PrCu9Cd2 (P4/mbm): theory against experiment

### Lattice constant a
| source | value | notes |
|---|---|---|
| PBEsol | 8.302 Å | calculated |
| expt. | 8.49 Å | single crystal, single-crystal X-ray diffraction |

### Lattice constant c
| source | value | notes |
|---|---|---|
| PBEsol | 4.953 Å | calculated |
| expt. | 4.982 Å | single crystal, single-crystal X-ray diffraction |